First-principles data

formula; symmetry; case; functional; remark; result; experiment
I-copper tungsten sulfide; -; -; r2SCAN+rVV10; -; lowest optical phonon frequency at Γ (imaginary shown as negative) 97.52 cm^-1; -
TaW3N4; Cmm2; -; PBEsol; without LO-TO splitting; highest phonon wavenumber at q = 0 (without LO–TO splitting) 592 cm^-1; -
1T-tantalum disulfide; -; (0001) biaxial strain, ε = +1.2%; HSE06+D3(BJ); -; volume 18.4 A^3/atom; unstrained TaS2 (Fmm2): volume = 35.06 Å³/atom (diffraction)
Ga3 In2 P3 Se1 Te2; Pmm2; -; PBEsol; doubtful: the gap is so narrow that the bands may be inverted; direction-averaged hole mass m_h (harmonic mean) 0.421 m0; -
S3 Te4 Zn7; Imm2; -; r2SCAN+rVV10; -; calculated direct gap E_g,dir 1.095 eV; -
Al4 Ga4 Se7 Te1; P3m1; uniaxially strained by -2% along [11-20]; r2SCAN+D3(BJ); -; mean strain normal to the load axis 0.427 %; -
Br1 Cl1 Cu1 Li4 N1; Imm2; (010) biaxial strain, ε = +0.5%; GW (G₀W₀@r2SCAN); -; calculated band-gap energy 2.18 eV; -
Sr2HfTe4; Pbam; -; AM05; doubtful: it includes the strain energy of another functional's geometry; formation energy -1.22 eV atom⁻¹; -
3R-copper gallium oxide; -; -; HSE06; -; volume 11.0 A^3/atom; volume = 11.32 Å³/atom (diffraction)
Ba1 O2 Y2; I4/mmm; -; HSE06; -; "second-order elastic constant C33 57.94 GPa; second-order elastic constant C44 7.67 GPa; ν (Hill average) 0.272"; -
Ag1 Br4 Cs1 Cu1 Li1; C2; -; r2SCAN; -; calculated band-gap energy 2.53 eV; -
Ga2 In3 P2 Sb3; C2; (010) biaxial strain, ε = -1.6%; HISS; -; calculated band-gap energy 1.36 eV; -
Ag1 Y1; Cmcm; -; optB88-vdW; -; formation energy -0.36 eV atom⁻¹; Ag1 Y1 (Pm-3m): formation enthalpy = -53.6 kJ/mol
Al6As5Sb; P-4m2; at 1 GPa; r2SCANh; -; calculated band-gap energy 1.85 eV; -
ordered GaAs0.4Sb0.6; R-3m; -; r2SCAN; -; lowest optical phonon frequency at Γ (imaginary shown as negative) 36.92 cm^-1; -
Mo1 Ta4; R-3m; -; EAM (force field); -; lowest optical phonon frequency at Γ (imaginary shown as negative) 112.2 cm^-1; -